## cubic HfZrRuCo in F-43m
PBEsol results
remark: without LO-TO splitting
ω_max(Γ): 204 cm-1

## indium(III) nitride, +1.5% biaxial strain in the (0001) plane
PBEsol results
remark: without LO-TO splitting
ω_max(Γ): 546 cm-1
experiment: InN (F-43m): highest zone-centre phonon = 457 cm⁻¹ (film, Raman scattering)